TiFeSn (F-43m): calculated and measured properties

### Volume
| source | value | notes |
|---|---|---|
| r2SCAN | 18.75 Å³/atom | calculated |
| PBE | 18.34 Å³/atom | calculated |
| PET-OMat-S (machine-learned potential) | 18.1 Å³/atom | calculated |
| lab | 21.14 Å³/atom | diffraction |

### Lattice constant a
| source | value | notes |
|---|---|---|
| PBE | 6.037 Å | calculated |
| lab | 6.33 Å | diffraction |